Task: estimate the evGW@r2SCAN result for HfSSe in P21/m, monoclinic.
Answer: calculated smallest valence-to-conduction band gap at the same k-point 2.187 eV

Q: What does HSE give for Be3HgTe4 in P-43m, cubic ((110)-plane biaxial strain: -1.5%)?
A: The calculated smallest valence-to-conduction band gap at the same k-point is 1.673 eV.

In the lab, SrZnO2 (Pnma) shows a band gap of 3.95 eV (nanostructure, optical absorption edge).
Task: estimate the DD-r2SCANH result for strontium zinc oxide in R-3m, rhombohedral.
Answer: calculated smallest valence-to-conduction band gap at the same k-point 5.728 eV

Q: What does HSE give for SrCa4O5 in C2/m, monoclinic?
A: The calculated smallest valence-to-conduction band gap at the same k-point is 5.477 eV.

Task: estimate the HSE result for KNbS3 in Amm2, orthorhombic.
Answer: calculated smallest valence-to-conduction band gap at the same k-point 1.649 eV

Q: What does HSE give for Ra2SrBr6 in P-62m, hexagonal (at the lattice parameters of Ba2SrBr6)?
A: The calculated smallest valence-to-conduction band gap at the same k-point is 4.807 eV.

Task: estimate the HSE06+D3(BJ) result for beta-selenium(IV) oxide.
Answer: calculated smallest valence-to-conduction band gap at the same k-point 5.643 eV

Q: What does HSE give for SnSi7 in Pmm2, orthorhombic (pressurized to 1.5 GPa)?
A: The calculated smallest valence-to-conduction band gap at the same k-point is 0.922 eV.

Experimentally, ZnAl2Se4 (I-4) has a band gap of 3.68 eV (single crystal, 10 K, direct, from A exciton series limit, E||c, excitonic reflection spectra).
Q: What does LDA give for zinc aluminum selenide in I-42m, tetragonal?
A: The calculated smallest valence-to-conduction band gap at the same k-point is 1.873 eV.

When Cd0.25Zn0.75S (alloy, P63mc) is measured, the band gap is 3.2 eV (film, optical absorption).
Task: estimate the GGA-PBEsol result for CdZn3S4 in R3m, rhombohedral.
Answer: calculated smallest valence-to-conduction band gap at the same k-point 1.521 eV

Q: What does PBEsol+U give for Cs2MgSnCl6 in Fm-3m?
A: The calculated smallest valence-to-conduction band gap at the same k-point is 3.285 eV.

Task: estimate the HSE result for Al4GaP3Se3 in Pmm2, orthorhombic.
Answer: calculated smallest valence-to-conduction band gap at the same k-point 1.936 eV